[optPBE-vdW] Rb4H2O2BrCl (Pm): V/N = 26 Å³/atom
[DFT (PBEsol)] In3ScO6 (R-3): V/N = 13 Å³/atom
[r2SCAN meta-GGA] ordered TiTa0.5Nb0.5Cu4 (C2/m): V/N = 13 Å³/atom
[vdW-DF3-opt1] cesium tribromide (R-3m): V/N = 35 Å³/atom
[r2SCAN meta-GGA] P2Te5 (Fdd2) (remark: doubtful: it relaxed to a cell whose proportions differ from the given one's by over 8%): V/N = 43 Å³/atom
[rVV10] carbon (R-3m): V/N = 9 Å³/atom [experiment: C (Fd-3m): volume 5.67 Å³/atom (313 K, diffraction)]
[mBEEF] ordered Ta1.25Nb0.75Pt (I4mm): V/N = 17 Å³/atom
[PET-MAD-S 1.6 (machine-learned potential)] Y2Ir2Zn (Immm): V/N = 20 Å³/atom
[Stillinger-Weber (force field)] HgTe (F-43m), -1.2% biaxial strain in the (001) plane: V/N = 33 Å³/atom [experiment: unstrained HgTe (F-43m): volume 34.01 Å³/atom (diffraction)]
[DFT (PBEsol)] Rb2PoI6 (I4/m): V/N = 43 Å³/atom
[r2SCAN meta-GGA] CaNi2B2 (C2/c): V/N = 12 Å³/atom
[SG4] GaAl3P2Bi2 (R3m): V/N = 25 Å³/atom
[DFT (PBEsol)] Nowotny–Juza lithium zinc arsenide, +2% [110] uniaxial strain: V/N = 17 Å³/atom
[HSE06 hybrid DFT] tau-manganese aluminum (P4/mmm), biaxially strained by -0.8% in the (110) plane (remark: doubtful): V/N = 15 Å³/atom
[r2SCAN+SOC] LaScTa2O8 (C2), -2% biaxial strain in the (100) plane: V/N = 12 Å³/atom
[HSE06 hybrid DFT] W2AlC (P63/mmc), biaxially strained by -1.5% in the (10-10) plane: V/N = 13 Å³/atom